With DFT (PBEsol), we obtain for GdFeSi [No. 129] a lattice constant a of 3.989 angstrom and a lattice parameter c of 6.556 angstrom. In experiments on GdFeSi (P4/nmm), a = 4.007, c = 6.806 Å (polycrystal, powder X-ray diffraction).

Calculations on a (110)-oriented surface of Na2LiRhH6 [No. 225] (5.1 Å slab) with HSE06 hybrid DFT yield a surface formation energy of 0.5 J m-2.

Calculations on Ba substituting for K (site 2 of 2) in K2PbHgCl6 [R3] (1 in 6) with r2SCAN meta-GGA yield a lattice constant a of 7.726 angstrom, a lattice parameter c of 17.84 angstrom, a mean dopant–neighbour distance over the 6 closest atoms of 3.191 angstrom and a ΔV_atom/V_atom of -0.075 %.

Calculations on an Ir_Mg center in wurtzite MgSe [No. 186] (2.78% Ir doping) with DFT (PBEsol) yield a total magnetic moment per cell of 3 Bohr magnetons and a max. atomic spin moment m_s of 1.493 Bohr magnetons.

With DFT (PBEsol), we obtain for Pt2Pd5 [No. 12] a density of states within about 0.2 eV of the Fermi energy of 1.941 states/eV per atom, an isotropic shear modulus μ (Hill approximation) of 61.11 GPa, an aggregate Young's modulus Y (VRH) of 168.3 GPa, a polycrystalline Poisson's ratio ν (Hill average) of 0.377, a longitudinal sound speed in the polycrystalline material of 4.559 km s⁻¹ and a S-wave velocity of the polycrystalline material of 2.023 km s⁻¹.

With r2SCAN meta-GGA, we obtain for a (100)-oriented surface of CoPtNi2 [No. 139] (9.0 Å slab) a WF of 4.9 eV.

Calculations on As substituting for Te (site 1 of 3) in MgCd5Te6 [P-4m2] (1 in 12) with DD-r2SCANH (remark: doubtful) yield a total magnetic moment per cell of 0.000 Bohr magnetons and a max. atomic spin moment m_s of 0.000 Bohr magnetons.

Calculations on a (10-10)-oriented surface of Y2Rh3Si [No. 194] (4.7 Å slab) with r2SCAN+SOC yield a density of states within about 0.2 eV of the Fermi energy of 0.811 states/eV per atom.

Calculations on Ti2VSi2Ge [No. 65] with r2SCAN+rVV10 yield a ΔH_f of -0.4 eV/atom.

With HSE06 hybrid DFT, we obtain for a (101)-oriented surface of BaMgAu [No. 129] (11.9 Å slab) a calculated energy band gap of 0.0 eV.

With MGGAC, we obtain for Pd substituting for Si in A15 Nb3Si [Pm-3n] (1 in 8) a density of states within about 0.4 eV of the Fermi energy of 0.974 states/eV per atom.

Calculations on Re substituting for Mo (6-fold site) in Mo3C2Si [P63/mmc] (1 in 24) with HSE06 hybrid DFT yield a substitution energy of 1.6 eV.

With HSE06 hybrid DFT, we obtain for the (10-10) surface of Mg3Y3Au2Cu [P-62m] (19.6 Å film) a WF of 3.2 eV.

With HISS, we obtain for an Al_V center in wolframite-type InVO4 [No. 13] (1-in-4 replacement) (remark: doubtful) a calculated largest energy gap near the Fermi level of 3.010 eV.

Calculations on the (110) surface of SrReF6 [Fm-3m] (9.2 Å film) with DFT-LDA (remark: doubtful: it includes the strain energy of another functional's geometry) yield a surface formation energy of 0.7 J m-2.

With DFT (PBEsol), we obtain for a (100)-oriented film of Pt2Pd3Zn2 (~13 Å thick, indexed on the ordered crystal's axes) a lattice constant a of 3.913 angstrom, a unit cell dimension b of 5.868 angstrom, a mean distance to the closest neighbouring atom of 2.615 angstrom and a vertical height h between the lowest and highest atoms of 12.15 angstrom.

Calculations on 1T-TiS2 [P-3m1] with HSE06+D3(BJ) yield a calculated largest energy gap near the Fermi level of 0.404 eV and a calculated HOMO-LUMO gap of 0.404 eV. Experiment gives it an optical gap of 0.7 eV (C6, 298 K, Ti1+xS2, x near 0).

Calculations on a (010)-oriented surface of VCoGe [No. 62] (3.6 Å slab) with r2SCAN meta-GGA yield a density of states within about 0.2 eV of the Fermi energy of 1.199 states/eV per atom.

With r2SCAN+rVV10, we obtain for a (100)-oriented surface of SrMgPdSi2 [No. 119] (4.2 Å slab) (remark: doubtful) a density of states within about 0.2 eV of the Fermi energy of 0.507 states/eV per atom.

Calculations on a (110)-oriented surface of Pb2SeTe [No. 141] (8.9 Å slab) with DFT-LDA yield an EA of 4.1 eV.

With v2-sregTM, we obtain for the (001) surface of Ir2Rh [Immm] (8.1 Å film) a density of states within about 0.2 eV of the Fermi energy of 1.343 states/eV per atom.

Calculations on CaB2SiO6 [No. 148] with MACE-MPA-0+D3(BJ) (machine-learned potential) yield an isotropic shear modulus μ (Hill approximation) of 83.61 GPa, an aggregate Young's modulus Y (VRH) of 211.8 GPa, a single-crystal elastic constant C11 of 385.0 GPa, a single-crystal elastic constant C12 of 97.22 GPa, a single-crystal elastic constant C13 of 80.33 GPa and a single-crystal elastic constant C33 of 175.7 GPa.

Calculations on a V_Sb^0 center (next to 3 Al and 1 Ga) in Ga4Al3Sb7 [No. 146] (supercell of 28 atoms) with r2SCAN+rVV10 yield a calculated largest energy gap near the Fermi level of 0.655 eV and a calculated HOMO-LUMO gap of 0.000 eV.

With HSE06 hybrid DFT, we obtain for a Pd_Ni^0 center (next to 12 Ni) in PdNi7 [No. 225] (supercell of 32 atoms) (remark: doubtful: the run may have ended in a false, metastable or unconverged electronic or spin state) a density of states within about 0.4 eV of the Fermi energy of 0.390 states/eV per atom, an electron spin polarization in an energy window around E_F of -56.76 %, a total magnetic moment per cell of 25.78 Bohr magnetons and a max. atomic spin moment m_s of 1.016 Bohr magnetons.